zinc-blende cadmium selenide(110) slab, 8.8 Å thick film by HSE06@PBE => E_vac − E_VBM 6.3 eV [lab value: CdSe (phase not stated): ionisation energy 6.62 eV (single crystal, (110) face, 1x1 surface)]
wurtzite indium phosphide(11-20) slab, 4.2 Å thick film by PBE => electron affinity (EA) 3.5 eV [lab value: InP (F-43m): electron affinity 4.4 eV (300 K)]
TaPb2ScO6 (Amm2), neutral O self-interstitial (O(i)), periodic cell with 30 atoms by PW91 => calculated maximum bandgap in the neighbourhood of the Fermi energy 2.604 eV, calculated HOMO-LUMO energy gap ΔEHL 2.604 eV
RuZrO4 (I41md) by PBEsol => formation energy per atom -2.2 eV atom⁻¹
Al2Ni (P-3m1) by EAM (force field) => volume per atom 13 Å3/atom
4H diamond (C) (P63/mmc) by PBE => calculated band gap 4.5 eV [lab value: C (phase not stated): band gap 5.5 eV (indirect)]
Zr2HfN3 (C2/m) by PBE => density of states within about 0.4 eV of the Fermi energy 0.309 states/eV per atom
NiCoFe(11-20) slab (P3m1), 6.1 Å thick film by SevenNet-0 (machine-learned potential) => surface energy σ 2.0 J m-2
NbC (I4/mmm), B substituting for C, under +1.6% of biaxial strain in the (001) plane, 1 in 16 by PBEsol => lattice parameter a 3.196 Å, cell length c 4.431 Å, average distance from the dopant site to its 6 nearest neighbors 2.269 Å, volume change per atom 0.152 %
stishovite (SiO2) (P42/mnm), (100) surface, 10.5 Å film by HSE06@PBE => calculated lowest direct band-gap energy E_dir 6.682 eV [lab value: bulk SiO2 (P42/mnm): optical gap 8.75 eV (single crystal, 290 K, optical absorption threshold)]
W7Ti (Cmmm), Ta replacing W (TaW) (site 1 of 4), doped with 3.57% tantalum by r²SCAN => density of states within about 0.4 eV of the Fermi energy 0.548 states/eV per atom
AlIn6 (C2/m) by PET-MAD-S 1.6 (machine-learned potential) (remark: without LO-TO splitting) => highest Γ-point phonon frequency 201 cm-1
TaLi5O5 (C2/m), neutral Li vacancy (VLi) (site 1 of 3), periodic cell with 33 atoms by r²SCAN => calculated maximum bandgap in the neighbourhood of the Fermi energy 4.330 eV, calculated HOMO-LUMO energy gap ΔEHL 0.000 eV
MoNbSe4, sheet by LDA => work function Φ 5.8 eV
Si2CGe(110) slab (Pmn21), 9.2 Å thick film by PBE+D3(BJ) => density of states within about 0.2 eV of the Fermi energy 0.234 states/eV per atom
ordered Na0.5Li0.5NbO3 (R3) by LDA => lattice parameter a 5.229 Å, cell length c 14.45 Å, calculated density 4.537 g/cm³, average distance from each atom to its closest neighbor 1.949 Å, average distance d_avg from Nb to the 6 nearest atoms 1.992 Å
V2STe2(11-20) slab (P-6m2), 7.5 Å thick film by PBEsol => surface energy σ 0.6 J m-2
HfSeTe (P-6m2), Sb substituting for Hf (next to 6 Se), under -0.5% of biaxial strain in the (0001) plane, 12.5% Sb by rev-vdW-DF2 => density of states within about 0.4 eV of the Fermi energy 0.454 states/eV per atom
CaF2-type cobalt disilicide, neutral antisite Si on the Co sublattice (SiCo), periodic cell with 24 atoms by AM05 => density of states within about 0.4 eV of the Fermi energy 0.249 states/eV per atom
titanium dioxide (TiO2) (P6222), (10-11) surface, 3.9 Å thick film by HSE06 => E_vac − E_VBM 8.5 eV [lab value: TiO2 (anatase, I41/amd): ionisation energy 7.3 eV (valence band maximum relative to vacuum)]
Ag6MgCl8 (I4/mmm), S replacing Cl (SCl) (6-fold site), substitution level 1/16 by WC (remark: doubtful: it includes the strain energy of another functional's geometry) => substitutional energy 1.3 eV
MoSi2-type CuHf2 (I4/mmm), neutral Cu vacancy (VCu), periodic cell with 27 atoms by r²SCAN => density of states within about 0.4 eV of the Fermi energy 0.550 states/eV per atom
ordered YSc0.5In0.5N2 (R-3m) by PBE => Debye characteristic temperature from elastic data 564.8 K
NbWO4 (P21/c) by PBE => lattice parameter a 5.027 Å, lattice parameter b 5.066 Å, cell length c 5.056 Å, calculated density 8.791 g/cm³, average distance from each atom to its closest neighbor 2.035 Å, conventional unit cell angle β 91.19 °
Al2CuNi(110) slab (P4/mmm), 8.2 Å thick film by PBE => work function Φ 4.6 eV
MnFeNi4Pt2 (I4/mmm) by PET-OMat-S (machine-learned potential) => transverse sound velocity vt of the polycrystalline aggregate 2.787 km/s, Debye characteristic temperature from elastic data 397.6 K
CeS (Fm-3m), (110) surface, 9.9 Å film by MACE-MPA-0 (machine-learned potential) => surface energy σ 1.1 J m-2
zirconium molybdate (ZrMo2O8), sheet by HSE06@PBE => electron affinity (EA) 5.0 eV
In3P2Sb (Imm2), (010) surface, 12.9 Å film by PBEsol => E_vac − E_VBM 4.6 eV
Al5In2PAs6 (P1) by HSE06@PBE => calculated maximum bandgap in the neighbourhood of the Fermi energy 1.714 eV, calculated HOMO-LUMO energy gap ΔEHL 1.714 eV
icosahedral boron arsenide (B6As) by PBE => calculated band gap 2.7 eV [lab value: band gap 3.2 eV]
RhLiF6 (R-3) by PBE (remark: doubtful) => density of states within about 0.4 eV of the Fermi energy 0.501 states/eV per atom, spin polarization near the Fermi level -83.31 %